rhombohedral SnAu5 (R32, No. 155) | r2SCAN meta-GGA | a-axis lattice constant 5.107 angstrom | cell parameter along the c axis 14.67 angstrom; vs experimental value: a = 5.092, c = 14.333 Å (diffraction)
monoclinic ordered Si1.5Ge1.5N4 (Pm, No. 6), carbon replacing nitrogen (CN) (site 5 of 8), x_C = 6.25% | DFT (PBE) | a-axis lattice constant 7.909 angstrom | b 3.033 angstrom | cell parameter along the c axis 7.903 angstrom | mean distance between the dopant and its 3 nearest neighbours 1.840 angstrom | relative change in mean atomic volume 1.361 %
marcasite FeTe2 (Pnnm), Sb substituting for Te, 1 in 16 | DFT (PBE) | a-axis lattice constant 5.289 angstrom | b 6.255 angstrom | cell parameter along the c axis 3.853 angstrom | mean distance between the dopant and its 3 nearest neighbours 2.583 angstrom | relative change in mean atomic volume -0.384 %
PAsO4 (Pnma) | r²SCAN+D3(BJ) | a-axis lattice constant 8.334 angstrom | b 5.033 angstrom | cell parameter along the c axis 7.154 angstrom; vs experimental value: a = 8.431, b = 5.023, c = 7.204 Å (diffraction, on the paper's own axes)
tetragonal Ni2BaAs2 | DFT (PBEsol) | a-axis lattice constant 4.086 angstrom | cell parameter along the c axis 11.64 angstrom | calculated density 6.910 g/cm³ | average nearest-neighbor distance ⟨d_NN⟩ 2.546 angstrom | smallest interatomic separation 2.334 angstrom; vs experimental value: a = 4.136, c = 11.66 Å (ThCr2Si2 type, single crystal, 200 K, single-crystal neutron diffraction)
trigonal MoTaSe4 (P-3m1, No. 164), bismuth replacing selenium (BiSe) (site 1 of 4), x_Bi = 12.5% | rev-vdW-DF2 | a-axis lattice constant 3.347 angstrom | cell parameter along the c axis 26.90 angstrom | mean distance between the dopant and its 3 nearest neighbours 3.085 angstrom | relative change in mean atomic volume 2.042 %
triclinic Al2In3As4Sb (P1, No. 1) | DFT (PBEsol) | a-axis lattice constant 4.257 angstrom | b 7.367 angstrom | cell parameter along the c axis 9.496 angstrom | calculated density 5.013 g/cm³ | average nearest-neighbor distance ⟨d_NN⟩ 2.550 angstrom | average bond length from Sb to its 4 closest atoms 2.688 angstrom
Ta2Nb4AsP5 (Cm) | r2SCAN meta-GGA | a-axis lattice constant 11.96 angstrom | b 3.343 angstrom | cell parameter along the c axis 10.09 angstrom
sphalerite-type cadmium telluride | DFT (PBE) | a-axis lattice constant 6.595 angstrom | calculated density 5.558 g/cm³ | average nearest-neighbor distance ⟨d_NN⟩ 2.856 angstrom | average bond length from Cd to its 4 closest atoms 2.856 angstrom; vs experimental value: a = 6.48 Å (β, cubic), density 5.849 g/cm³
cubic zinc telluride, arsenic replacing tellurium (AsTe), on 1 of 16 sublattice sites | DFT (PBEsol) | a-axis lattice constant 6.031 angstrom | mean distance between the dopant and its 4 nearest neighbours 2.395 angstrom | relative change in mean atomic volume -1.711 %
trigonal ordered Ge0.75Si0.25 (P3m1, No. 156), arsenic replacing germanium (AsGe) (site 2 of 6), x_As = 1.85% | DFT (PBEsol) | a-axis lattice constant 3.973 angstrom | cell parameter along the c axis 13.00 angstrom | mean distance between the dopant and its 4 nearest neighbours 2.493 angstrom | relative change in mean atomic volume 0.295 %
monoclinic SnZrSe4 (P2/m, No. 10) | PBE+D3(BJ) | a-axis lattice constant 5.975 angstrom | b 3.773 angstrom | cell parameter along the c axis 6.706 angstrom | calculated density 5.780 g/cm³ | average nearest-neighbor distance ⟨d_NN⟩ 2.698 angstrom | β (conventional cell) 92.22 °
monoclinic PtTe2 (platinum ditelluride) (C2/m, No. 12) | DFT (PBE) | a-axis lattice constant 7.075 angstrom | b 4.089 angstrom | cell parameter along the c axis 5.363 angstrom | calculated density 9.638 g/cm³ | average nearest-neighbor distance ⟨d_NN⟩ 2.724 angstrom | average bond length from Pt to its 6 closest atoms 2.725 angstrom; vs experimental value: PtTe2 (moncheite, P-3m1): density 10.16 g/cm³
NaCl-type tin(II) selenide | DFT (PBEsol) | a-axis lattice constant 5.956 angstrom | calculated density 6.214 g/cm³ | average nearest-neighbor distance ⟨d_NN⟩ 2.978 angstrom | average bond length from Sn to its 6 closest atoms 2.978 angstrom; vs experimental value: a = 6.023 Å (NaCl type); SnSe (orthorhombic, Pnma): density 6.18 g/cm³
AlB2-type HfB2 (P6/mmm), Pb substituting for Hf, 12.5% Pb | DFT (PBEsol) | a-axis lattice constant 3.122 angstrom | cell parameter along the c axis 3.601 angstrom | mean distance between the dopant and its 12 nearest neighbours 2.635 angstrom | relative change in mean atomic volume 3.873 %
periclase (magnesia) | DFT (PBE) | a-axis lattice constant 4.247 angstrom | calculated density 3.495 g/cm³ | average nearest-neighbor distance ⟨d_NN⟩ 2.123 angstrom | average bond length from Mg to its 6 closest atoms 2.123 angstrom; vs experimental value: a = 4.213 Å (face-centred cubic), density 3.579 g/cm³ (rock salt, 293 K, bulk density)
monoclinic Bi2Sb2S3Se3 (Cm, No. 8), chlorine replacing selenium (ClSe) (site 1 of 3), on 1 of 9 sublattice sites | PBE+D3(BJ) | a-axis lattice constant 6.974 angstrom | b 4.082 angstrom | cell parameter along the c axis 18.51 angstrom | mean distance between the dopant and its 6 nearest neighbours 3.094 angstrom | relative change in mean atomic volume 0.968 %
trigonal platinum dibismuthide (P31m, No. 157) | r2SCAN meta-GGA | a-axis lattice constant 6.624 angstrom | cell parameter along the c axis 6.345 angstrom; vs experimental value: a = 6.571, c = 6.159 Å (trigonal layered, single crystal)
hexagonal Cs6O2ICl (P-6m2, No. 187) | DFT (PBE) | a-axis lattice constant 8.096 angstrom | cell parameter along the c axis 7.257 angstrom | calculated density 3.998 g/cm³ | average nearest-neighbor distance ⟨d_NN⟩ 3.077 angstrom | smallest interatomic separation 2.832 angstrom
trigonal ordered WS1.25Se0.75 (P3m1, No. 156) | PBE+D3(BJ) | a-axis lattice constant 3.198 angstrom | cell parameter along the c axis 24.74 angstrom
NiB (Cmcm) | DFT (PBEsol) | a-axis lattice constant 2.891 angstrom | b 7.310 angstrom | cell parameter along the c axis 2.970 angstrom | calculated density 7.356 g/cm³ | average nearest-neighbor distance ⟨d_NN⟩ 1.936 angstrom | smallest interatomic separation 1.788 angstrom; vs experimental value: a = 2.925, b = 7.396, c = 2.966 Å (diffraction, on the paper's own axes), density 7.13 g/cm³ (CrB type)
trigonal Al3Ga2In3N8 (P3m1, No. 156), silicon replacing gallium (SiGa) (site 2 of 2), on 1 of 6 sublattice sites | r2SCAN meta-GGA | a-axis lattice constant 3.269 angstrom | cell parameter along the c axis 21.60 angstrom | mean distance between the dopant and its 4 nearest neighbours 1.795 angstrom | relative change in mean atomic volume -0.461 %
Al2CO (Ima2), As substituting for O (site 2 of 2), 1 in 8 | DFT (PBE) | a-axis lattice constant 6.456 angstrom | b 6.395 angstrom | cell parameter along the c axis 9.460 angstrom | mean distance between the dopant and its 4 nearest neighbours 2.332 angstrom | relative change in mean atomic volume 5.117 %
BiSbSTe2 (P1) | PBE+D3(BJ) | a-axis lattice constant 4.188 angstrom | b 7.260 angstrom | cell parameter along the c axis 10.12 angstrom
monoclinic InSc2N3 (C2/m, No. 12), carbon replacing nitrogen (CN) (site 4 of 4), x_C = 8.33% | r2SCAN meta-GGA | a-axis lattice constant 16.79 angstrom | b 3.226 angstrom | cell parameter along the c axis 5.617 angstrom | mean distance between the dopant and its 6 nearest neighbours 2.314 angstrom | relative change in mean atomic volume 0.972 %
B1 lithium chloride | DFT (PBE) | a-axis lattice constant 5.142 angstrom | calculated density 2.071 g/cm³ | average nearest-neighbor distance ⟨d_NN⟩ 2.571 angstrom | average bond length from Cl to its 6 closest atoms 2.571 angstrom; vs experimental value: a = 5.14 Å (298 K), density 2.1 g/cm³ (given as relative density)
rhombohedral ordered Ge0.25Si0.75 (R3m, No. 160) | DFT (PBEsol) | a-axis lattice constant 3.888 angstrom | cell parameter along the c axis 19.04 angstrom | calculated density 3.136 g/cm³ | average nearest-neighbor distance ⟨d_NN⟩ 2.366 angstrom | closest contact distance among atoms other than hydrogen 2.352 angstrom
orthorhombic ordered Ta1.5Nb0.5O5 (Amm2, No. 38), nitrogen replacing oxygen (NO) (site 3 of 6), on 1 of 20 sublattice sites | DFT (PBEsol) | a-axis lattice constant 7.168 angstrom | b 7.183 angstrom | cell parameter along the c axis 9.527 angstrom | mean distance between the dopant and its 2 nearest neighbours 1.961 angstrom | relative change in mean atomic volume 1.644 %
rocksalt potassium fluoride | DFT (PBEsol) | a-axis lattice constant 5.306 angstrom | calculated density 2.583 g/cm³ | average nearest-neighbor distance ⟨d_NN⟩ 2.653 angstrom | average bond length from K to its 6 closest atoms 2.653 angstrom; vs experimental value: a = 5.34 Å (298 K), density 2.49 g/cm³ (293 K)
SnPt2S6 (C2/m) | r²SCAN+D3(BJ) | a-axis lattice constant 12.76 angstrom | b 3.578 angstrom | cell parameter along the c axis 8.463 angstrom | calculated density 6.223 g/cm³ | average nearest-neighbor distance ⟨d_NN⟩ 2.404 angstrom | β (conventional cell) 104.3 °
triclinic Ta2ScLaO8 (P1, No. 1), nitrogen replacing oxygen (NO) (site 3 of 8), on 1 of 16 sublattice sites | DFT (PBEsol) | a-axis lattice constant 3.916 angstrom | b 5.411 angstrom | cell parameter along the c axis 7.742 angstrom | mean distance between the dopant and its 2 nearest neighbours 2.035 angstrom | relative change in mean atomic volume -0.304 %
orthorhombic ordered GaSb0.5As0.5 (Pmm2, No. 25), germanium replacing antimony (GeSb), 12.5% germanium-substituted, -0.8% equibiaxial strain in (100) ∥ cubic {110} | DFT (PBEsol) | a-axis lattice constant 4.144 angstrom | b 4.162 angstrom | cell parameter along the c axis 5.854 angstrom | mean distance between the dopant and its 4 nearest neighbours 2.431 angstrom | relative change in mean atomic volume -0.897 %